SCAN+rVV10 gives ZnMgSe2 (I-42d, tetragonal) a formation energy of -1.1 eV/atom.
DFT-PBEsol gives TaK3SeTe3 (R3m, rhombohedral) a mean electron effective mass of 0.95 m_e.
HSE06+D3(BJ) gives VWS3Se (P3m1, trigonal) (biaxial ε_∥ = +0.5%, (0001) plane) a net magnetic moment of 0.2 μB/atom.
DFT-HSE06 predicts that InGaPSb (P3m1) (+4.5% shear strain between [0001] and [1-100]) has a mean distance to the nearest neighbour of 2.489 Å, a shortest distance from In to its first shell of neighbours of 2.580 Å and a longest distance from In to its first shell of neighbours of 2.833 Å.
DFT-r2SCAN gives CuAu2AsSe4 (I-42m) a formation energy of 0.0 eV/atom.
SevenNet-0 (machine-learned potential) predicts that Pb6S5Te (C2/m, monoclinic) has a lowest optical phonon at the zone centre (negative if imaginary) of -39.36 cm⁻¹.
PET-MAD-S 1.6 (machine-learned potential) predicts that PbIn2ZnCl6 (R3, rhombohedral) (remark: without LO-TO splitting) has a highest zone-center phonon frequency of 278 cm-1.
HISS gives CaLaPdZn2 (C2) a volume of 23 Å³/atom.
DFT-PBEsol predicts that NbZrCN (P4/mmm, tetragonal) has a lattice constant a of 3.176 Å, a lattice constant c of 4.533 Å, a density of 7.634 g/cm³ and a mean distance to the nearest neighbour of 2.245 Å.
DFT-HSE06 gives CdSr2O3 (Imm2, orthorhombic) (biaxial ε_∥ = +2.4%, (001) plane) a lowest optical phonon at the zone centre (negative if imaginary) of -50.97 cm⁻¹.
DFT-r2SCAN gives Al3PSb2 (I-4m2) (-1% biaxial strain in the (110) plane) an energy relative to the unstrained cell of 1.698 meV/atom and a mean in-plane stress, positive in tension of -1.052 GPa.
optB88-vdW predicts that HfBaAs2 (P6_3/mmc, hexagonal) has a density of states within about 0.2 eV of the Fermi level of 0.172 states/eV per atom.
DFT-PBEsol predicts that Zn4Ca (I4/mmm, tetragonal) has a computed band gap of 0.0 eV.
PET-OMAD-S (machine-learned potential) predicts that LiMgLaPd2 (I-4m2) has a lowest optical phonon at the zone centre (negative if imaginary) of 77.11 cm⁻¹.
DFT-PBEsol predicts that rock-salt TiC (Fm-3m, cubic) has a density of states within about 0.4 eV of the Fermi level of 0.162 states/eV per atom, a shear modulus (Hill average) of 186.5 GPa, a Young's modulus (Hill average) of 453.8 GPa, a highest zone-centre vibration of the computed cell of 696.0 cm⁻¹, a Poisson's ratio (Hill average) of 0.216 and a longitudinal speed of sound in a polycrystal of 10.13 km/s. Measurements on it find a shear modulus of 182 GPa (cubic, polycrystal, 293 K, isotropic average from single-crystal data), a Young's modulus of 430 GPa (rocksalt), a Poisson's ratio of 0.182 (rock salt) and a longitudinal speed of sound of 10.03 km/s (298 K).
rVV10 gives orthorhombic CuGeO3 (Pmma, orthorhombic) (-1.5% uniaxial strain parallel to [010]) (remark: not the ground state) a largest spin moment on one atom of 0.646 μB, an energy relative to the unstrained cell of 2.408 meV/atom and a uniaxial stress, positive in tension of -4.168 GPa.
rVV10 gives W2YLaN6 (Amm2, orthorhombic) (remark: doubtful: it includes the strain energy of another functional's geometry) a formation energy of -1.1 eV/atom.
MACE-MPA-0 (machine-learned potential) predicts that VMnIn (I4mm) has a bulk modulus of 106 GPa.
GW (G0W0 from PBEsol) predicts that 6H-CdI2 (P3m1, trigonal) has a computed band gap of 3.4 eV. In experiments on CdI2 (phase not stated), the band gap is 3.48 eV.
DFT-PBEsol gives GaV5 (Cmmm, orthorhombic) (remark: without LO-TO splitting) a highest zone-center phonon frequency of 319 cm-1.
DFT-r2SCAN gives In2Sc3YN6 (P3m1, trigonal) (biaxial ε_∥ = +3%, (10-10) plane) a computed smallest direct gap of 1.267 eV.
PET-OMAD-S (machine-learned potential) predicts that cubic BAs (under 3 GPa) has a volume of 13 Å³/atom. In experiments on BAs (F-43m) at ambient pressure, the volume is 13.63 Å³/atom (diffraction).
DFT-r2SCAN predicts that Cd2MgSeSTe (Cm, monoclinic) has a computed band gap of 1.5 eV.
PET-OMat-S+D3(BJ) (machine-learned potential) predicts that Zn2HgCdS4 (P-42m, tetragonal) has a shear modulus (Hill average) of 23.04 GPa, a Young's modulus (Hill average) of 61.91 GPa, an elastic constant C11 of 82.39 GPa, an elastic constant C12 of 55.58 GPa, an elastic constant C13 of 57.89 GPa and an elastic constant C33 of 87.37 GPa.